Computed values

According to rVV10, SnGe4STe4 (Cm) has a calculated largest E$_g$ near the Fermi energy of 0.744 eV and a calculated E$_{gap}$ (HOMO-LUMO) of 0.744 eV.

At the r²SCAN+D3(BJ) level, a neutral silver vacancy in rhombohedral AgCu$_3$O$_2$ (#166) (24-site supercell) shows a calculated largest E$_g$ near the Fermi energy of 1.066 eV and a calculated E$_{gap}$ (HOMO-LUMO) of 0.000 eV.

As measured, WSSe (P3m1) has an optical gap of 1.9 eV (film, 1 layer, 0 K, photoluminescence). At the r²SCAN+D3(BJ) level, a neutral sulfur vacancy (site 2 of 4) in monoclinic WSSe (#6) (24-site supercell) shows a calculated largest E$_g$ near the Fermi energy of 0.722 eV and a calculated E$_{gap}$ (HOMO-LUMO) of 0.722 eV.

At the mBJ level, substitutional bismuth on the silicon site (site 2 of 2) in tetragonal GeSi$_5$N$_8$ (#82) (1 out of 20) shows a calculated largest E$_g$ near the Fermi energy of 2.296 eV and a calculated E$_{gap}$ (HOMO-LUMO) of 0.949 eV.

In the lab, WMoS2Se2 (alloy, P63/mmc) shows an optical gap of 1.74 eV (nanostructure, UV-Vis absorbance). At the PBE+D3(BJ) level, substitutional chromium on the tungsten site in hexagonal WMoS$_2$Se$_2$ (#187) (1 out of 4) (remark: doubtful) shows a calculated largest E$_g$ near the Fermi energy of 0.649 eV and a calculated E$_{gap}$ (HOMO-LUMO) of 0.649 eV.

Experiment gives WO3 (P21/c) a band gap of 2.7 eV. At the HSE06@PBE level, monoclinic WO3 (P21/c) shows a calculated largest E$_g$ near the Fermi energy of 3.037 eV and a calculated E$_{gap}$ (HOMO-LUMO) of 3.037 eV.

According to MS2, a neutral Mg-on-S antisite in MgSO4 (Cmcm) (36-atom cell) (remark: doubtful: the run may have ended in a false, metastable or unconverged electronic or spin state) has a calculated largest E$_g$ near the Fermi energy of 3.582 eV and a calculated E$_{gap}$ (HOMO-LUMO) of 0.662 eV.

Experiment gives PbSe0.5Te0.5 (alloy, Fm-3m) a band gap of 0.3 eV (300 K, optical gap). According to optB88-vdW, triclinic Pb$_2$SeTe (#2) has a calculated largest E$_g$ near the Fermi energy of 0.445 eV and a calculated E$_{gap}$ (HOMO-LUMO) of 0.445 eV.

According to GGA-PBEsol, substitutional titanium on the yttrium site in rhombohedral YAlO$_3$ (#155) (dopant: Ti, 25%) has a calculated largest E$_g$ near the Fermi energy of 2.827 eV and a calculated E$_{gap}$ (HOMO-LUMO) of 0.313 eV.

According to PBE0, hexagonal MgIn$_2$TiN$_4$ (#187) has a calculated largest E$_g$ near the Fermi energy of 2.071 eV and a calculated E$_{gap}$ (HOMO-LUMO) of 2.071 eV.

In the lab, MgZn2O3 (alloy, P63mc) shows a band gap of 3.99 eV (film, optical transmission). At the WC level, substitutional gallium on the zinc site (site 2 of 2) in hexagonal MgZn$_2$O$_3$ (#186) (1 out of 12) (remark: doubtful) shows a calculated largest E$_g$ near the Fermi energy of 0.833 eV.

At the GGA-PBE level, substitutional nitrogen on the oxygen site (site 2 of 3) in orthorhombic ZrTi$_3$O$_8$ (#21) (1 out of 24) shows a calculated largest E$_g$ near the Fermi energy of 1.041 eV and a calculated E$_{gap}$ (HOMO-LUMO) of 0.809 eV.

According to PBE+D3(BJ), a neutral iodine vacancy (site 1 of 2) in orthorhombic Sb$_2$SSeI$_2$ (#31) (24-site supercell) has a calculated largest E$_g$ near the Fermi energy of 0.819 eV and a calculated E$_{gap}$ (HOMO-LUMO) of 0.000 eV.

According to r²SCAN, rhombohedral BiFeO3 (R3c) has a calculated largest E$_g$ near the Fermi energy of 1.976 eV and a calculated E$_{gap}$ (HOMO-LUMO) of 1.976 eV.

In experiments on undoped CsF (Fm-3m), the band gap is 9.8 eV (single crystal, direct). At the GGA-PBEsol level, a neutral cesium vacancy in rock salt CsF (32-site supercell) shows a calculated largest E$_g$ near the Fermi energy of 5.540 eV and a calculated E$_{gap}$ (HOMO-LUMO) of 0.000 eV.

Experimentally, Mg0.5Zn0.5O (alloy) has a band gap of 4.5 eV (film). At the BLYP+D3 level, a neutral magnesium vacancy (site 1 of 2) in monoclinic MgZnO$_2$ (#8) (36-site supercell) shows a calculated largest E$_g$ near the Fermi energy of 2.251 eV and a calculated E$_{gap}$ (HOMO-LUMO) of 0.000 eV.

In the lab, undoped ZrO2 (P21/c) shows a band gap of 5.3 eV. At the revPBE level, substitutional yttrium on the zirconium site in baddeleyite (ZrO$_2$) (1 out of 8) shows a calculated largest E$_g$ near the Fermi energy of 3.851 eV and a calculated E$_{gap}$ (HOMO-LUMO) of 0.000 eV.

According to HSE06+D3(BJ), substitutional tin on the gallium site (site 2 of 4) in rhombohedral GaAlN$_2$ (#160) (dopant: Sn, 8.33%) (remark: doubtful: the moment doesn't fit the electron count, so bands are partly filled on this k-mesh) has a calculated largest E$_g$ near the Fermi energy of 2.916 eV, a calculated E$_{gap}$ (HOMO-LUMO) of 0.000 eV, a total spin moment per cell of 0.778 Bohr magnetons and a max. atomic spin moment m$_s$ of 0.126 Bohr magnetons.

Experiment gives LaOI (P4/nmm) an optical gap of 4.82 eV (powder, diffuse reflectance edge). According to HSE06@PBE, LaOI (P4/nmm) has a calculated largest E$_g$ near the Fermi energy of 5.053 eV and a calculated E$_{gap}$ (HOMO-LUMO) of 5.053 eV.

According to GGA-PBE, substitutional phosphorus on the oxygen site (site 1 of 2) in orthorhombic SnSiO$_4$ (#20) (dopant: P, 12.5%) has a calculated largest E$_g$ near the Fermi energy of 1.134 eV and a calculated E$_{gap}$ (HOMO-LUMO) of 0.954 eV.

According to r²SCAN, a neutral O vacancy (next to 1 Mo) in WMoO6 (P4mm) (32-atom cell) has a calculated largest E$_g$ near the Fermi energy of 0.653 eV and a calculated E$_{gap}$ (HOMO-LUMO) of 0.000 eV.

At the PBE0@PBE level, Cd3Zn2S5 (Cm) shows a calculated largest E$_g$ near the Fermi energy of 2.957 eV and a calculated E$_{gap}$ (HOMO-LUMO) of 2.957 eV.

According to GGA-PBEsol, monoclinic SrAg$_4$PbO$_4$ (#5) has a calculated largest E$_g$ near the Fermi energy of 1.639 eV and a calculated E$_{gap}$ (HOMO-LUMO) of 1.639 eV.

At the GGA-PBEsol level, Sb substituting for Zr in Zr2GeSiO8 (P-4m2) (1 in 4) shows a calculated largest E$_g$ near the Fermi energy of 2.901 eV and a calculated E$_{gap}$ (HOMO-LUMO) of 0.616 eV.

According to GGA-PBE, rhombohedral Pb$_4$S$_2$SeTe (#160) has a calculated largest E$_g$ near the Fermi energy of 0.545 eV and a calculated E$_{gap}$ (HOMO-LUMO) of 0.545 eV.

At the r²SCAN level, substitutional silicon on the phosphorus site (site 1 of 5) in trigonal Ga$_3$Al$_3$P$_5$As (#156) (dopant: Si, 5%) (remark: doubtful: the moment doesn't fit the electron count, so bands are partly filled on this k-mesh) shows a calculated largest E$_g$ near the Fermi energy of 1.231 eV and a calculated E$_{gap}$ (HOMO-LUMO) of 0.000 eV.

According to optB88-vdW, trigonal Ge$_3$N$_4$ (#159) has a calculated largest E$_g$ near the Fermi energy of 1.974 eV and a calculated E$_{gap}$ (HOMO-LUMO) of 1.974 eV.

According to GGA-PBE, a neutral aluminum vacancy in rhombohedral CdInAlO$_4$ (#160) (28-site supercell) has a calculated largest E$_g$ near the Fermi energy of 0.730 eV and a calculated E$_{gap}$ (HOMO-LUMO) of 0.000 eV.

According to HSE06@PBE, hexagonal InGaSSe (#187) has a calculated largest E$_g$ near the Fermi energy of 1.287 eV and a calculated E$_{gap}$ (HOMO-LUMO) of 1.287 eV.

In the lab, MgGeN2 (Pna21) shows a band gap of 4.28 eV (film, optical transmittance). According to HSE, substitutional tin on the germanium site in trigonal MgGeN$_2$ (#156) (1 out of 9) has a calculated largest E$_g$ near the Fermi energy of 1.336 eV and a calculated E$_{gap}$ (HOMO-LUMO) of 1.336 eV.

According to GGA-PBE, a neutral tellurium vacancy (site 5 of 5) in trigonal W$_2$Mo$_2$Se$_3$Te$_5$ (#156) (36-site supercell) has a calculated largest E$_g$ near the Fermi energy of 0.485 eV and a calculated E$_{gap}$ (HOMO-LUMO) of 0.485 eV.

According to HSEsol, rhombohedral Mg$_2$SnGeO$_6$ (#146) has a calculated largest E$_g$ near the Fermi energy of 4.551 eV and a calculated E$_{gap}$ (HOMO-LUMO) of 4.551 eV.